First-principles data

With mBJ, we obtain for KNaMgF4 (I4mm) (-3.6% biaxial strain in the (001) plane) a calculated direct band gap of 11.01 eV.

Calculations on AuCu3OS (R3m, rhombohedral) with DFT (LDA) yield a calculated bandgap of 1.1 eV.

With SevenNet-l3i5 (machine-learned potential), we obtain for SnSiO4 (C2/m) a V/N of 10 Å³ per atom.

Calculations on ScTaFe4 (P-6m2, hexagonal) (spins ferromagnetic) with DFT-PBE yield a magnetic moment of 0.9 μB per atom.

Calculations on Sr3VO4 (Pm-3m, cubic) with DFT-r2SCAN yield a m_e* of 1.60 m0.

With MACE-MPA-0 (machine-learned potential), we obtain for PtCu2Al3 (P4/mmm, tetragonal) a minimum optical phonon frequency ω_min at the Γ point (imaginary modes negative) of 81.40 cm⁻¹.

With DFT-PBE, we obtain for CuCo5O8 (F-43m) (remark: doubtful) a DOS within ~0.4 eV of E_F of 0.438 states/eV per atom and a spin polarization near the Fermi level of -29.70 %.

With DFT-PBE, we obtain for BaTaO3 (Pm-3m, cubic) a density ρ of 8.636 g cm⁻³, a ⟨d_NN⟩ of 2.236 Å, a cell parameter a of 4.130 Å and an average of the 6 shortest interatomic distances from the Ta site of 2.065 Å.

With DFT-PBEsol, we obtain for RhCu3 (Cmme) (at 6 GPa) a DOS within ~0.2 eV of E_F of 0.698 states/eV per atom.

Calculations on Sr2HfSnO6 (I4/m, tetragonal) with vdW-DF (remark: doubtful) yield a m_e* of 0.40 m0.

Calculations on ZrTi2NiSi4 (Pm) with DFT-PBEsol yield a ΔH_f of -0.6 eV/atom.

Calculations on half-Heusler titanium cobalt antimonide (at 4 GPa) with LDA+U+SOC yield a V/N of 15 Å³ per atom.

Calculations on CrVS4 (P-6m2) with PBE+D3(BJ) yield a ΔH_f of -0.9 eV/atom.

With DFT-PBEsol, we obtain for SrCaTi2O6 (Cmcm) (+2% biaxial strain in the (001) plane) a calculated bandgap of 2.0 eV.

Calculations on SnSi7 (P3m1) with MACE-MPA-0 (machine-learned potential) yield a V/N of 22 Å³ per atom.

Calculations on Sr3FeN3 (P6_3/m, hexagonal) with PW91 (remark: not the ground state) yield a magnetic moment of 0.3 μB per atom.

With vdW-DF-cx, we obtain for ZnS (zinc sulfide) (P6_3mc, hexagonal) (started as P63mc) a calculated bandgap of 2.3 eV. As measured, ZnS (phase not stated) has a band gap of 3.8 eV (direct).

With DFT-PBEsol, we obtain for Pt2CoIrSi8 (R3m) a DOS within ~0.4 eV of E_F of 0.218 states/eV per atom.

With rigid-ion Morse (force field), we obtain for Mg2ZnO3 (I4/mmm) (+1.6% uniaxial strain along [100]) an E(ε) − E(0) of 1.926 meV atom⁻¹ and a uniaxial stress (tension positive) of 4.052 GPa.

With DFT-PBEsol, we obtain for Co2Ni2SiGe (Pm, monoclinic) a cell parameter a of 4.945 Å, a unit-cell parameter b of 3.709 Å, a lattice parameter c of 7.096 Å, a density ρ of 8.574 g cm⁻³, a ⟨d_NN⟩ of 2.304 Å and a β (conventional cell) of 90.24 degrees.

With DFT-PBEsol, we obtain for Sn2OF5 (C2/m) a m_e* of 0.47 m0.

With DFT (LDA), we obtain for TaAs (I41md) a Hill-averaged shear modulus G_H of 102.3 GPa, a Young's modulus E in the Hill approximation of 262.1 GPa, an elastic constant C11 of 321.5 GPa, an elastic constant C12 of 176.7 GPa, an elastic constant C13 of 136.6 GPa and an elastic constant C33 of 267.9 GPa.

With PET-OMat-S (machine-learned potential), we obtain for Na3As (sodium arsenide) (P6_3/mmc, hexagonal) a Hill-averaged shear modulus G_H of 12.40 GPa, a Young's modulus E in the Hill approximation of 31.05 GPa, an elastic constant C11 of 41.92 GPa, an elastic constant C12 of 16.11 GPa, an elastic constant C13 of 5.64 GPa and an elastic constant C33 of 48.94 GPa.

With DFT-r2SCAN, we obtain for rock-salt TiC (Fm-3m) a Poisson's ratio from the Hill-averaged bulk and shear moduli of 0.203, a longitudinal sound speed in the polycrystalline material of 10.33 km s⁻¹, an aggregate shear-wave velocity V_S of 6.303 km s⁻¹ and an elastic-constant Debye temperature T_D of 956.6 K. Measurements on it find a Poisson's ratio of 0.19 (bulk value), a longitudinal speed of sound of 10.03 km/s (298 K), a transverse speed of sound of 6.1 km/s (ceramic, 96% dense, pulse-echo ultrasonic) and a Debye temperature of 841 K.

With r2SCAN+D3(BJ), we obtain for SnSSe (P3m1) (P3m1 order with 40% unlike pairs) a V/N of 25 Å³ per atom.

Calculations on ordered Ge0.2Si0.8C (I-4m2, tetragonal) with GFN1-xTB (tight binding) yield a hole conductivity effective mass (directional harmonic mean) of 0.687 m0.

With HSE03, we obtain for Al3PAsSb (Imm2, orthorhombic) (on the lattice of Ga3PAsSb) a calculated bandgap of 1.6 eV.

With GLLB-SC, we obtain for beta-Si3N4 (P63/m) a calculated bandgap of 7.1 eV. In experiments on Si3N4 (amorphous), the band gap is 5.0 eV (approximate value).

Calculations on InAlN2 (P3m1) with HSEsol yield a calculated bandgap of 2.0 eV. Experimentally, Al0.5In0.5N (alloy, wurtzite, P63mc) has an optical gap of 2.56 eV (film, sputtered on sapphire, degenerate n-type 10^20-10^21 cm-3, Burstein-Moss shifted).

Calculations on TiVO4 (I-4m2, tetragonal) (+2.4% biaxial strain in the (110) plane) with PET-OMat-S (machine-learned potential) yield an E(ε) − E(0) of 8.170 meV atom⁻¹ and a direction-averaged in-plane stress σ_ip (positive for tension) of 4.511 GPa.

Calculations on SrGaSn (P63/mmc) with LAK yield a calculated bandgap of 0.0 eV.

Calculations on Te (P3121) with DFT-PBE yield a V/N of 34 Å³ per atom. Measurements on it find a volume of 33.94 Å³/atom (diffraction).